{"formula": "Hf2CuGa2", "sg": "P4/mbm", "xc": "PBEsol", "elastic constant C44 [GPa]": 115.3, "Voigt-Reuss-Hill Poisson ratio ν_VRH": 0.275, "longitudinal acoustic velocity (polycrystalline average) [km s⁻¹]": 4.588, "aggregate shear-wave velocity V_S [km s⁻¹]": 2.558, "elastic-constant Debye temperature T_D [K]": 331.6}
{"formula": "CaPb2Te3", "case": "(010) surface slab, around 10 Å in thickness", "xc": "WC", "electron affinity [eV]": 3.48}
{"formula": "(0001)-oriented ScPt2Zn2Ga2 surface", "sg": "R-3m", "case": "6.9 Å thick film", "xc": "LDA (VWN)", "remark": "doubtful: it includes the strain energy of another functional's geometry", "γ_surf [J/m^2]": 1.41}
{"formula": "Ag5SF4", "sg": "I4/m", "case": "(110) surface, 11.0 Å film", "xc": "r2SCAN", "E_vac − E_F [eV]": 7.09}
{"formula": "Ta2NbCoWMo4", "sg": "Cm", "xc": "MACE-MPA-0 (machine-learned potential)", "aggregate shear-wave velocity V_S [km s⁻¹]": 2.720, "elastic-constant Debye temperature T_D [K]": 360.6}
{"formula": "(110)-oriented IrGe2 surface", "sg": "Fm-3m", "case": "16.7 Å thick film", "xc": "r2SCAN", "electronic density of states near the Fermi level (within about 0.2 eV) [states/eV per atom]": 0.398}
{"formula": "CdAs2 (cadmium diarsenide)", "sg": "I4122", "case": "lead incorporated on the arsenic sublattice, substitution level 1/16", "xc": "LAK", "cell spin magnetic moment [Bohr magnetons]": 1, "largest local magnetic moment (spin contribution) [Bohr magnetons]": 0.357}
{"formula": "(010)-oriented Ba3Ag5 surface", "sg": "Cmcm", "case": "11.6 Å thick film", "xc": "r2SCAN", "remark": "doubtful: it includes the strain energy of another functional's geometry", "γ_surf [J/m^2]": 0.43}
{"formula": "Pb3S2Br2", "sg": "C2/m", "case": "(001) surface, 7.6 Å film", "xc": "MACE-MPA-0 (machine-learned potential)", "γ_surf [J/m^2]": 0.05}
{"formula": "Pb2SeTe", "sg": "Pmm2", "case": "Bi substituting for Se, 1 in 8", "expt.": "undoped PbSe0.5Te0.5 (alloy, Fm-3m): band gap 0.3 eV (300 K, optical gap)", "xc": "r2SCAN-L", "calculated largest gap near E_F [eV]": 0.492, "calculated gap between the highest occupied and lowest unoccupied levels [eV]": 0.000}
{"formula": "Ta4Al5", "sg": "I4/mmm", "case": "neutral missing tantalum atom, periodic cell with 27 atoms", "xc": "PBEsol", "electronic density of states near the Fermi level (within about 0.4 eV) [states/eV per atom]": 0.484}
{"formula": "beta-MoB2", "sg": "R-3m", "case": "N substituting for B (site 2 of 2), 1 in 16", "xc": "PBEsol", "ΔE_sub [eV]": 3.91}
{"formula": "(10-11)-oriented LiCo6Ge6 surface", "sg": "P6/mmm", "case": "3.7 Å thick film", "xc": "SOGGA", "electronic density of states near the Fermi level (within about 0.2 eV) [states/eV per atom]": 1.064}
{"formula": "(110)-oriented NbRuRhAl surface", "sg": "P4mm", "case": "4.2 Å thick film", "xc": "PBEsol", "E_vac − E_F [eV]": 4.59}
{"formula": "TaMo3S4Te4", "sg": "Pm", "case": "neutral molybdenum antisite on the tellurium site (site 2 of 4), periodic cell with 24 atoms", "xc": "r2SCAN", "electronic density of states near the Fermi level (within about 0.4 eV) [states/eV per atom]": 0.159}
{"formula": "TaW3Mo4", "sg": "P2/m", "xc": "HSE06", "formation enthalpy [eV per atom]": -0.06}
{"formula": "Li2InGaSe4", "sg": "I-4", "case": "lead incorporated on the gallium sublattice, substitution level 1/5", "xc": "PET-OMat-S (machine-learned potential)", "ΔE_sub [eV]": 1.44}
{"formula": "(110)-oriented In3NP2 surface", "sg": "Cmc21", "case": "7.7 Å thick film", "xc": "PBEsol", "calculated direct band gap [eV]": 1.094}
{"formula": "(10-10)-oriented CaLa2ZrO6 surface", "sg": "R-3", "case": "3.4 Å thick film", "xc": "HSE06", "average nearest-neighbor distance [Å]": 2.074, "film thickness (nucleus to nucleus) [Å]": 2.835, "smallest interatomic separation [Å]": 1.941}
{"formula": "(001)-oriented FePt2 surface", "sg": "I4/mmm", "case": "22.6 Å thick film", "xc": "r2SCAN", "electronic density of states near the Fermi level (within about 0.2 eV) [states/eV per atom]": 0.615, "DOS spin polarization near E_F [%]": -43.71, "largest local magnetic moment (spin contribution) [Bohr magnetons]": 3.397}
{"formula": "Ti3Ga2N", "sg": "P4132", "xc": "r2SCAN", "electronic density of states near the Fermi level (within about 0.4 eV) [states/eV per atom]": 0.683}
{"formula": "InAl3P2Sb2", "sg": "P3m1", "case": "(11-20) surface, 10.4 Å film", "xc": "r2SCAN", "ionization potential (IP) [eV]": 5.18}
{"formula": "(110)-oriented β-cristobalite-type germanium dioxide surface", "sg": "I-42d", "case": "9.0 Å thick film", "xc": "SevenNet-0 (machine-learned potential)", "γ_surf [J/m^2]": 1.32}
{"formula": "Ti4NiC2", "sg": "Cmcm", "xc": "OFR2", "electronic density of states near the Fermi level (within about 0.4 eV) [states/eV per atom]": 0.582}